InPb in R-3m was studied in DFT-PBE, where its Debye temperature derived from elastic moduli equals 102.9 K. Within revPBE, rock-salt TiN (-3% biaxial strain parallel to (001)) is found to have a V/N of 9.3 Å³ per atom. Experiment gives unstrained TiN (Fm-3m) a volume of 9.49 Å³/atom (diffraction). Within DFT-r2SCAN, ordered InGa₀.₅Al₀.₅S₃ in R3 (R3 site ordering, fraction of unlike pairs = 88%) (remark: doubtful: it includes the strain energy of another functional's geometry) is found to have an energy measured from that of the R3 ordering with an unlike-pair fraction of 25% of 18.52 meV atom⁻¹. Within MACE-MPA-0+D3(BJ) (machine-learned potential), BaSnTi2O6 in I4mm (remark: doubtful: it relaxed to a cell whose proportions differ from the given one's by over 8%) is found to have a modulus of rigidity (Hill average) of 32.28 GPa, a Young's modulus (Voigt–Reuss–Hill average) of 80.31 GPa, an elastic tensor component C11 of 237.0 GPa, an elastic tensor component C12 of 48.21 GPa, an elastic tensor component C13 of 49.47 GPa and an elastic tensor component C33 of 25.11 GPa. Within DFT (LDA), FeAu₇ in I4/mmm is found to have a N(E) within ~0.4 eV of EF of 0.742 states/eV per atom and a largest local spin magnetic moment μ_spin of 2.900 μ_B. Within DFT-PBEsol, SnGe₆Pb in P3m1 is found to have a formation energy from the elements of 0.15 eV per atom. A 2D slab of BiSbSe₃ was studied in DFT-PBE, where its average nearest-neighbour interatomic distance equals 2.821 angstrom, its separation of the outermost nuclei along the surface normal equals 6.988 angstrom, its lattice parameter a equals 4.120 angstrom, its unit-cell parameter b equals 7.182 angstrom and its Se-site bond distance averaged over the first neighbor shell equals 2.962 angstrom. K₂Mn₃Ge₅O₁₄ in P-1 was studied in PBE+U, where its lattice parameter a equals 6.266 angstrom, its unit-cell parameter b equals 7.243 angstrom and its c lattice constant equals 8.089 angstrom. Within PBE+D3, Ge₃N₂O₃ in Cmc2₁ (remark: doubtful: it includes the strain energy of another functional's geometry) is found to have a formation energy from the elements of -0.79 eV per atom. Within DFT-PBE, rock-salt NdTe is found to have a V/N of 33.5 Å³ per atom. In the lab, it shows a volume of 30.50 Å³/atom (diffraction). Within PET-OMAD-S (machine-learned potential), ordered Ga₀.₅Al₀.₅N in Cm is found to have a formation energy from the elements of -1.05 eV per atom. Within PBE+D3(BJ), HfSnSe₄ in P2/m is found to have a V/N of 25.2 Å³ per atom. Within PW91, β-MnO₂ (-2.4% biaxial strain parallel to (001)) is found to have a magnetic moment of 0.00 Bohr magnetons per atom. Within PET-OMat-S (machine-learned potential), MgCu₃O₄ in Pm is found to have a bulk modulus of 89 GPa. B1 ZnO was studied in DFT-PBEsol, where its modulus of rigidity (Hill average) equals 69.21 GPa, its Young's modulus (Voigt–Reuss–Hill average) equals 184.8 GPa, its ν_VRH equals 0.335, its polycrystalline longitudinal sound velocity equals 6.353 km/s, its shear sound speed (polycrystalline) equals 3.162 km/s and its Debye temperature derived from elastic moduli equals 494.3 K. Experimentally, ZnO (P63mc) has a shear modulus of 45.6 GPa (ceramic, pore-free), a Young's modulus of 123.5 GPa (polycrystal, 298 K), a Poisson's ratio of 0.351 (ceramic, 298 K, 0.5% porosity) and a Debye temperature of 415 K. Experimentally, ZnO (hexagonal, point group 6mm, P63mc) has a longitudinal speed of sound of 6400 m/s, or 6.4 km/s (single crystal, extensional mode). Experimentally, ZnO (zincite, P63mc) has a transverse speed of sound of 2.95 km/s. Within DFT-PBE, Ta2CrC3 in Immm (+2% biaxial strain in the (001) plane, other dimensions held) is found to have a N(E) within ~0.2 eV of EF of 0.257 states/eV per atom, a spin polarization P close to the Fermi level of -3.81 % and a largest local spin magnetic moment μ_spin of 2.537 μ_B.